Simulation summary

In experiments on Lu2V2O7 (Fd-3m), the net moment is 0.176 μB/atom (at 5 K, by magnetisation measurements, on a polycrystal).
Q: What does r2SCAN meta-GGA give for pyrochlore Lu2V2O7?
A: The magnetization M is 0.18 μB/atom.

Experiment gives NbCo2Al (Fm-3m) a saturation moment per atom of 0.3375 μB.
Task: estimate the HSEsol result for Heusler NbCo2Al.
Answer: magnetization M 0.50 μB/atom

Task: estimate the DFT-LDA result for Pt5Ni4Au (P4/mmm).
Answer: magnetization M 0.17 μB/atom

Q: What does r2SCAN meta-GGA give for Sr2FeNbO6 (C2/m) (+2.4% uniaxial strain along [010], other dimensions held) (remark: not the ground state)?
A: The magnetization M is 0.50 μB/atom.

Q: What does HSE12s give for GdVO4 (P2/c) (on the lattice of GdTaO4)?
A: The magnetization M is 1.17 μB/atom.

Q: What does vdW-DF-cx give for Na2CdMnCl6 (R3)?
A: The magnetization M is 0.50 μB/atom.

Q: What does PBEsol+U+SOC give for RbRuF6 (R-3m)?
A: The magnetization M is 0.37 μB/atom.

Q: What does DFT (PBEsol) give for CrNi3 (Pmmm) (+1.5% biaxial strain in the (001) plane, other dimensions held) (remark: doubtful)?
A: The magnetization M is 0.00 μB/atom.

As measured, CrCl3 (R-3) has a saturation moment per atom of 0.72 μB (in a saturating field, magnetometry).
Q: What does rev-vdW-DF2 give for rhombohedral CrCl3 (R-3)?
A: The magnetization M is 0.75 μB/atom.

Q: What does HSE06 hybrid DFT give for ordered VReS0.5Te3.5 (P3m1)?
A: The magnetization M is 0.34 μB/atom.

Task: estimate the DFT (PBEsol) result for In2CuTiS4 (Amm2) (on the lattice of In2CuMnS4).
Answer: magnetization M 0.06 μB/atom

Q: What does DFT (PBEsol) give for Mg7MnO8 (P4/mmm) (+0.5% uniaxial strain along [110])?
A: The magnetization M is 0.31 μB/atom.

Task: estimate the HSE06 hybrid DFT result for Co2Pt2Ni3Al7 (P4/mmm) (+2% biaxial strain in the (001) plane) (remark: doubtful: the cells may be in different spin or electronic states, so their differences needn't come from the stated change).
Answer: magnetization M 0.14 μB/atom

Q: What does MS1 give for Y2MnNi4Sb3 (P-4m2)?
A: The magnetization M is 0.41 μB/atom.

Task: estimate the r2SCAN+rVV10 result for Cs2NiRhS4 (P2/c) (-2% uniaxial strain along [010]).
Answer: magnetization M 0.12 μB/atom

Q: What does optB88-vdW give for VCo2 (Immm)?
A: The magnetization M is 0.35 μB/atom.

Q: What does MS-B86bl give for BaVCoP2 (I-4m2)?
A: The magnetization M is 0.39 μB/atom.

Task: estimate the LAK result for Ag2CoNiAl4 (P4mm).
Answer: magnetization M 0.10 μB/atom

Task: estimate the BEEF-vdW result for FeCoNi3 (R3m) (at 8 GPa).
Answer: magnetization M 1.20 μB/atom

Q: What does DFT (PBEsol) give for Y3MnAl3Sn2 (P-62m)?
A: The magnetization M is 0.19 μB/atom.

Task: estimate the HSE06 hybrid DFT result for LiY2OsO6 (P21/c).
Answer: magnetization M 0.30 μB/atom

Task: estimate the r2SCAN+SOC result for Ti4CoCu (P4/mmm).
Answer: magnetization M 0.11 μB/atom

Task: estimate the r2SCAN meta-GGA result for Fe6In2N (P4/mmm).
Answer: magnetization M 1.67 μB/atom

Task: estimate the DFT (PBEsol) result for MnFe11Ir4 (Pm-3m).
Answer: magnetization M 2.11 μB/atom